First-principles data

According to SevenNet-0 (machine-learned potential), a (0 0 1) slab of Co1 Ge1 Ir1 Si1 [P2$_1$] (14.1 Å film) has a surface energy per unit area of 1.0 J/m².
According to DFT-PBEsol, the (010) surface of TiPdSi2 [Pmc21] (9.5 Å film) has an average nearest-neighbour interatomic distance of 2.413 Å, a slab thickness between the outermost nuclei of 8.806 Å and a minimum nearest-neighbour distance of 2.343 Å.
At the DFT (LDA) level, AgInCuSn [Pmn21] shows a density of states N(E) averaged over approximately E$_F$ ± 0.2 eV of 0.353 states/eV per atom.
At the DFT-PBEsol level, scandium substituting for titanium (site 1 of 2) in Hf1 O8 Ti2 W1 [Pm] (1 in 8) shows a lattice constant a of 6.320 Å, a b-axis lattice constant of 3.951 Å, a cell length c of 8.569 Å, a mean distance between the dopant and its 5 nearest neighbours of 2.071 Å and a volumetric strain based on volume per atom of 3.081 %.
According to DFT (LDA), Co3Fe [Pm-3m] has a computed VBM–CBM gap of 0.0 eV.
According to PET-OMat-S+D3(BJ) (machine-learned potential), Cl2 Hf1 P2 Zr1 [Pm] (remark: without LO-TO splitting) has an ω$_{max}$(Γ) of 356 cm-1.
At the DFT-PBEsol level, cobalt substituting for copper in Cu1 Te2 [Pa$\bar{3}$] (1 in 8) shows a density of states N(E) averaged over approximately E$_F$ ± 0.4 eV of 0.579 states/eV per atom.
According to DFT-PBE, Al1 As1 P1 Tl1 [P3m1] has a computed largest E$_g$ near the Fermi energy of 0.419 eV and a computed energy separation between the highest filled and lowest empty states of 0.000 eV.
At the DFT (LDA) level, Ge substituting for Al (site 1 of 5) in GaAl5N3P3 [Cm] (1 in 15) (remark: doubtful: it includes the strain energy of another functional's geometry) shows a substitution energy E$_{sub}$ of 3.2 eV.
At the SevenNet-0 (machine-learned potential) level, Al2 Ni1 Pt1 [I4/mmm] shows an elastic tensor component C$_{44}$ of 39.47 GPa, a Poisson's ratio (Voigt–Reuss–Hill average) of 0.433, an aggregate compressional wave velocity V$_P$ of 4.460 km s⁻¹, a polycrystalline transverse sound velocity of 1.530 km s⁻¹ and a θ$_D$ from the mean sound velocity of 217.9 K.
According to DFT-PBE, a two-dimensional crystal of Ga6 S1 Se2 Te3 has an average nearest-neighbour interatomic distance of 2.503 Å, a separation of the outermost nuclei along the surface normal of 5.204 Å, a lattice constant a of 3.962 Å, a b-axis lattice constant of 23.11 Å, a mean Se–neighbor distance (3 nearest neighbors) of 2.524 Å and a mean S–neighbor distance (3 nearest neighbors) of 2.412 Å.
According to DFT-PBEsol, a (10$\bar{1}$0) slab of L11 NiCu [R$\bar{3}$m] (4.3 Å film) has a net magnetic moment μ of 0.2 μB per atom.
According to DFT-r2SCAN, a neutral aluminum vacancy (site 2 of 3) in Al3 Ga3 P1 Sb5 [P3m1] (36-atom cell, from the pure elements) (remark: doubtful: it includes the strain energy of another functional's geometry) has an energy of formation of 2.2 eV.
At the LAK level, a sheet of C [Fmmm] (2 layers) shows a work function of 4.2 eV. In the lab, C (P63/mmc) shows a work function of 4.8 eV (film, 7 layers, Kelvin probe force microscopy in ultra-high vacuum).
According to DFT-PBE, As1 B4 N2 P1 [P3m1] has a θ$_D$ from the mean sound velocity of 915.4 K.
At the DFT-PBE level, the (11-20) surface of TiNbCN [R3m] (6.1 Å film) (remark: doubtful: it includes the strain energy of another functional's geometry) shows a surface energy per unit area of 3.0 J/m².
According to WC, the (100) surface of Ca2Au2Pb [P4/mbm] (4.0 Å film) (remark: doubtful) has a density of states N(E) averaged over approximately E$_F$ ± 0.2 eV of 0.601 states/eV per atom.
According to DFT-PBEsol, selenium substituting for bromine in a sheet of Br1 Li1 O4 (1 in 4) (remark: doubtful) has a substitution energy E$_{sub}$ of -2.4 eV.
At the DFT (LDA) level, Ge1 S2 Se2 Sn1 [Pm] (remark: doubtful: it includes the strain energy of another functional's geometry) shows a ΔE$_f$ of -0.3 eV per atom.
According to SCAN, bismuth substituting for germanium (4-fold site) in Ge5 N8 Si1 [R$\bar{3}$m] (1 in 10) (remark: doubtful) has a net μ$_{spin}$ per cell of 0.436 μ_B and a largest single-site spin moment (m$_{max}$) of 0.078 μ_B.
At the PET-OMat-S (machine-learned potential) level, SnGe2Si21 [Cm] shows a Hill-averaged shear modulus G$_H$ of 55.36 GPa, a VRH Young's modulus of 134.6 GPa, a highest Gamma-point phonon wavenumber of the calculated cell of 487.7 cm-1 and an energy relative to the composition-weighted average of SnSi$_7$ and GeSi$_7$ in their Cm forms of -1.973 meV/atom.
According to DFT-PBE, the (100) surface of Ti2SiGe3 [C2] (4.3 Å film) has a work function of 4.4 eV.
At the SCAN level, a (1 1 0) slab of galena (PbS) (6.4 Å film) (remark: doubtful: it includes the strain energy of another functional's geometry) shows a surface energy per unit area of 0.7 J/m².
According to DFT-PBEsol, a (0 1 0) slab of Cd1 F4 Zn1 [Cmmm] (14.0 Å film) has an average nearest-neighbour interatomic distance of 2.067 Å, a slab thickness between the outermost nuclei of 13.21 Å and a minimum nearest-neighbour distance of 1.961 Å.